BaZrO3 in I4/mcm by LDA -> atomic volume 14.3 Å³ per atom [expt.: BaZrO3 (Pm-3m): volume 14.73 Å³/atom (diffraction)]
ordered In0.25Ga0.75N in R3m, No. 160 by GGA-PBEsol -> atomic volume 12.4 Å³ per atom
LiO2Rh in R3m, No. 160 by r²SCAN -> atomic volume 9.9 Å³ per atom
MnCo in Pm-3m by MEAM (force field) -> atomic volume 11.4 Å³ per atom
CdK2STe2Zn in Cm, No. 8 by r²SCAN -> atomic volume 31.7 Å³ per atom
InGa3P3As in Amm2, +1% uniaxial strain along [001] by MACE-MPA-0+D3(BJ) (machine-learned potential) -> atomic volume 22.3 Å³ per atom
AgO2Sc in P63/mmc, No. 194, at 12 GPa by GGA-PBEsol -> atomic volume 12.6 Å³ per atom
ordered Ta0.5Nb0.5N in Fmmm, No. 69 by r2SCAN+SOC -> atomic volume 12.7 Å³ per atom
Ca3PbS4 in P4/mmm, No. 123 by MS1 -> atomic volume 24.6 Å³ per atom
ordered Hf0.5Zr0.5S2 in P2/m, No. 10 by PET-OMAD-S+D3(BJ) (machine-learned potential) -> atomic volume 20.6 Å³ per atom
NaAlSe2 in C2/c, +0.8% biaxial strain in the (001) plane by r²SCAN -> atomic volume 25.5 Å³ per atom
AgCNTe in Cm, No. 8 by PET-MAD-S 1.6 (machine-learned potential) -> atomic volume 29.5 Å³ per atom
chalcopyrite As2MgSn in I-42d, No. 122 by r²SCAN -> atomic volume 27.7 Å³ per atom
Ga5InSe3Te3 in Cm, No. 8 by r2SCAN+D3(BJ) -> atomic volume 28.5 Å³ per atom
silver(I) carbonate in P21/m, No. 11, at 8 GPa by r²SCAN -> atomic volume 11.2 Å³ per atom [expt.: Ag2CO3 (P21/m) at ambient pressure: volume 12.57 Å³/atom (diffraction)]
ordered Cs0.5Rb0.5AlS2 in C2, No. 5 by GGA-PBEsol -> atomic volume 29.0 Å³ per atom
Mo2NbSi2 in P4/mbm by LDA -> atomic volume 14.4 Å³ per atom
AuIn2Zn in P63/mmc, No. 194 by r²SCAN -> atomic volume 22.4 Å³ per atom
BeZn2O3 in Imm2 by r²SCAN -> atomic volume 9.9 Å³ per atom
Ti3MoIn2 in P4/mmm by r2SCAN+SOC -> atomic volume 17.9 Å³ per atom
Hf5ZrAs8 in I-4 by GGA-PBEsol -> atomic volume 18.5 Å³ per atom
AsBrCl2 in P1, No. 1, at 6 GPa by HSE06+D3 -> atomic volume 23.8 Å³ per atom
ScGa2AlN4 in Cmmm, +2% biaxial strain in the (010) plane by TPSS -> atomic volume 10.0 Å³ per atom
S2Se4SiSn2 in P3m1, No. 156 by LDA -> atomic volume 22.2 Å³ per atom
ordered TaZr0.5Ti0.5Si in C2/m, No. 12 by GGA-PBEsol -> atomic volume 16.2 Å³ per atom
scandium vanadate in P2/c, No. 13, at 3 GPa by optPBE-vdW -> atomic volume 10.3 Å³ per atom [expt.: ScVO4 (I41/amd) at ambient pressure: volume 11.72 Å³/atom (diffraction)]
antiperovskite Mg3NP by LDA -> atomic volume 14.3 Å³ per atom
AuCaGe2Li in I-4m2, No. 119 by HISS+SOC -> atomic volume 19.2 Å³ per atom
LaSiZn in P-6m2, No. 187 by PET-OMAD-S (machine-learned potential) -> atomic volume 21.6 Å³ per atom
BaMgPd2In2 in P-3m1 by PET-OMAD-S (machine-learned potential) -> atomic volume 24.1 Å³ per atom
Al3PdSr in I4mm, No. 107 by HISS -> atomic volume 20.8 Å³ per atom
cubic zirconium trialuminide by vdW-DF3-opt2 -> atomic volume 17.2 Å³ per atom [expt.: ZrAl3 (I4/mmm): volume 17.26 Å³/atom (diffraction)]